{"formula": "green phase BaYb2CuO5", "xc": "r2SCAN+U", "remark": "One compound that might be among its lowest competing phases, Ba4YbCu3O9 (from the Materials Project, space group Pm-3n, with 34 atoms in its primitive cell), went uncalculated, so the energy above the hull may be too low", "energy above hull [meV/atom]": 0.0}